crystal  symmetry  system  theory  remark  result  experimental value
MnNi5  #65  [100]–[010] shear strain: +2.25%  HISS  doubtful  energy relative to the unstrained structure -28.50 meV/atom; shear component of the stress tensor -0.570 GPa  -
Ca2Rh3As  #166  +1% (0001) biaxial strain, out-of-plane dimension fixed  GGA-PBEsol  -  softest optical mode frequency at q = 0 (negative if unstable) 92.81 cm⁻¹  -
TiTaS3Se  #156  constrained to the HfTaS3Se lattice  r2SCAN+rVV10  -  DOS near EF (about ±0.2 eV) 0.452 states/eV per atom  -
ordered Sc4ZrZn0.5Hg0.5  #139  +2% strain along the [110] axis, no transverse cell relaxation  HSE12s  -  computed bandgap 0.00 eV  -
Ba2LaTaO6  #12  (001) biaxial strain, ε = -2%  evGW0@r2SCAN  -  computed bandgap 5.28 eV  -
AgSn2Te3  #71  under uniaxial strain of +3% in the [010] direction  HSE03  -  computed bandgap 0.00 eV  -
Zr4PdZn  #123  -  PET-OMat-S (machine-learned potential)  -  softest optical mode frequency at q = 0 (negative if unstable) 76.47 cm⁻¹  -
TeO3  R-3c  at 4 GPa  LDA  -  mean atomic volume 10.7 Å³ per atom  TeO3 (R-3c) at ambient pressure: volume 11.27 Å³/atom (diffraction)
ordered AgAl0.5In0.5Se0.5S1.5  #1  -  HSE  -  mean bond length at the Al site for 4-fold coordination 2.297 angstrom  -
NaLiSn2I6  R3  -  GGA-PBEsol  -  reciprocal of the direction-averaged inverse hole effective mass 0.381 m_e; shear modulus (VRH average) 5.96 GPa; VRH Young's modulus 16.04 GPa; elastic constant C11 22.76 GPa; elastic constant C12 13.12 GPa  -
Y2AlSi2  #71  (001) biaxial strain, ε = -1%  r²SCAN  -  mean atomic volume 20.1 Å³ per atom  unstrained Y2AlSi2 (Immm): volume 20.17 Å³/atom (diffraction)
ordered Ba0.5Ca0.5In0.25Ga0.75Al  #107  -  HSE  -  formation energy from the elements -0.40 eV per atom  -
SrPtSi3  #107  external pressure of 5 GPa  GGA-PBEsol  without LO-TO splitting  highest optical phonon frequency at Γ 396 cm⁻¹  -
B5N3PAs  #44  -  PET-OMAD-S (machine-learned potential)  -  softest optical mode frequency at q = 0 (negative if unstable) 157.5 cm⁻¹; average lattice thermal conductivity at 300 K 91.13 W/m-K; isotopically pure lattice thermal conductivity κ_pure at 300 K, averaged over x, y and z 96.71 W/m-K  -
LiF  Fm-3m  -  PET-OMat-S (machine-learned potential)  -  mean atomic volume 8.4 Å³ per atom  volume 8.17 Å³/atom (diffraction)
SnO2  #31  -  GGA-PBEsol  doubtful  average nearest-neighbor distance 2.032 angstrom  -
Sr4N2HCl  R-3m  -  GGA-PBEsol  -  softest optical mode frequency at q = 0 (negative if unstable) 43.59 cm⁻¹; one-third of the trace of the high-frequency dielectric tensor 5.253; orientationally averaged refractive index in the long-wavelength limit 2.292; optical birefringence (extraordinary minus ordinary) -0.083  -
Al2B  #164  -  HSE06+D3(BJ)  -  computed bandgap 0.00 eV  -
ordered RhAsSe0.25S0.75  #146  -  GGA-PBEsol  -  ε(0) 23.9  -
Ba2MgS2Cl2  I4/mmm  -  r²SCAN  -  ρ 3.702 g cm⁻³; average nearest-neighbor distance 2.771 angstrom; a 4.942 angstrom; lattice constant c 15.94 angstrom; first-shell ⟨d⟩ at the Cl site 2.843 angstrom  -
Sr3Mg2CoO6  #5  -  rigid-ion Morse (force field)  -  shear modulus (VRH average) 21.77 GPa; VRH Young's modulus 59.76 GPa; highest Γ-point phonon frequency of the simulation cell 662.9 cm⁻¹; mixing energy relative to SrMgO2 and SrCoO2 in the P3121 structure 0.005 meV/atom; Hill-averaged Poisson ratio 0.373; polycrystalline longitudinal sound velocity 5.110 km s⁻¹  -
VFeCoZn  #216  -  SevenNet-l3i5 (machine-learned potential)  -  softest optical mode frequency at q = 0 (negative if unstable) 120.0 cm⁻¹  -
In2Al2SbAs3  P-4m2  +1.5% uniaxial strain along [001], other dimensions held  vdW-DF3-opt2  -  energy relative to the unstrained structure 1.333 meV/atom; uniaxial stress σ (positive in tension) 1.058 GPa  -
MgCd5Te6  Pm  -  HSE  -  formation energy from the elements -0.67 eV per atom  -